## CmCrGe3 (space group P6_3/mmc)
r²SCAN results
largest atomic moment: 6.83 μB
magnetisation: 0.00 T
size of the spin polarisation at Fermi level: 0.0 %
lead of parallel spins over the best other order: -11 meV per magnetic atom

## LiPt2Sn (space group Fm-3m)
GGA-PBE results
volume: 16.1 Å³ per atom

## MOS stack (gate TiC, dielectric 2.5 nm HfO2, IL 0.7 nm SiO2) with 3 Al and 1 Ga at the contact plane and 3 N at the O plane
GGA-PBE results
work of separation: 5.71 J/m²

## diamond NV⁻ (back-site Si, ¹³C abundance 1.1%, ²⁹Si abundance 4.7%)
PBE (216 sites) and PyCCE results
contact coupling a of ¹³C at C1: 130 MHz
nuclear memories per centre: 0.416
Ramsey time T2*: 1.48 µs

## Ta2N3Cl (space group C2/m)
r²SCAN results
energy of formation: -1.25 eV per atom

## RbNa5Be8O11 (space group P-1)
r²SCAN results
density: 2.77 g/cm³
energy above competing phases: -4 meV/atom
cohesive energy: 5.14 eV/atom

## La2SeBr2 (space group R-3m)
r²SCAN+rVV10 results
net moment: 0.00 μB per atom

## Ge2TeSeS2 (space group C2)
HSE results
calculated least direct gap: 2.05 eV

## Mn2FeNbO6 (space group R3)
r²SCAN+U results
net moment: 0.00 μB per atom

## Ga2MoO6 (space group P-31m)
r²SCAN+rVV10 results
density: 6.18 g/cm³
cohesive energy: 5.30 eV/atom

## LaNiIn (space group P-62m), compare: structure
GGA-PBE results
volume in PBE: 22.73 Å³ per atom
formation energy in PBE: -0.474 eV per atom

## Th2InAs (space group P4/mmm)
r²SCAN results
energy of formation: -0.85 eV per atom

## La7Ni6Cu2 (space group Fm-3m)
the learned potential PET-OMATPES, at its own relaxed structure and not DFT's results
volume in a learned potential, at its own relaxed structure: 23.45 Å³ per atom
formation energy in a learned potential, at its own relaxed structures: -0.015 eV per atom
energy above rivals in a learned potential, at its own relaxed structures: 248 meV per atom

## GaN: GaN with 1 C, 1 Mg and 1 H added, and 2 Ga removed, in charge state +1, structure 38106a
PBEsol results
energy from the start: -1.48 eV

## SiH2Cl2, 200 °C
B3LYP-D3(BJ) saddle energies with OrbMol vibrations in transition-state theory results
log10 of the selectivity for oxide: -4.64

## HfBe2(10-11) slab (space group P6/mmm)
r²SCAN results
surface energy: 2.10 J/m²

## LaPtGeSi2 (space group P4/nmm)
r²SCAN results
energy of formation: -0.76 eV per atom

## AcCBr (space group C2/m)
r²SCAN+D4 results
density: 6.46 g/cm³
states at Fermi level: 0.36 per eV per atom

## ThTe2 (space group Immm), (011) surface
r²SCAN+rVV10 results
surface energy: 0.40 J/m²

## LiPaRh2(111) slab (space group Fm-3m)
r²SCAN results
surface energy: 1.09 J/m²

## KPdTe (space group P4/nmm), (101) surface
r²SCAN+rVV10 results
work function: 2.64 eV

## TmTa3S6 (space group R32)
r²SCAN results
remark: 4f levels left out
calculated least direct gap: 1.26 eV

## NaLaS2 (space group I41/amd)
r²SCAN results
volume: 25.6 Å³ per atom

## Ti2BCl2 (space group R-3m)
rev-vdW-DF2 results
barrier to sliding: 0.89 meV/Å²
barrier to sliding, at the harder gap if there are two: 0.89 meV/Å²

## BaCl2·H2O (space group Pnma)
r²SCAN results
net moment: 0.00 μB per atom

## carbon in silicon (001) strained by −3% and exposed to chlorine at Δμ = −0.27 eV
LDA results
surface energy: 0.602 J/m²
clearing potential: -0.977 eV
distance to a phase boundary: 0.71 eV
segregation energy: -0.281 eV

## calcium silicon nitride (space group P2_12_12_1)
an estimate of Ce³⁺'s light (PBEsol ΔSCF and a learned potential's force constants) results
estimated Stokes shift of Ce³⁺: 0.17 eV
estimated width of each of Ce³⁺'s two emission bands at 300 K: 173 meV

## LaCo2B2 (space group I4/mmm)
r²SCAN results
energy of formation: -0.44 eV per atom

## Cs2Sn2O3 (space group I2_13)
an optimally tuned hybrid (PBE-based, with a spin-orbit correction) results
calculated excess of the least direct gap over the band gap, by the optimally tuned hybrid: 0.00 eV

## K2CoIrS4(111) slab (space group P2/m), treated as non-magnetic
r²SCAN+rVV10 results
surface energy: 0.62 J/m²

## LiZn2InO4(102) slab (space group I-4)
r²SCAN+rVV10 results
semilocal ionisation energy: 6.26 eV
semilocal electron affinity: 4.77 eV

## AgMg2InTe4 (space group P2_1/m)
r²SCAN results
net moment: 0.00 μB per atom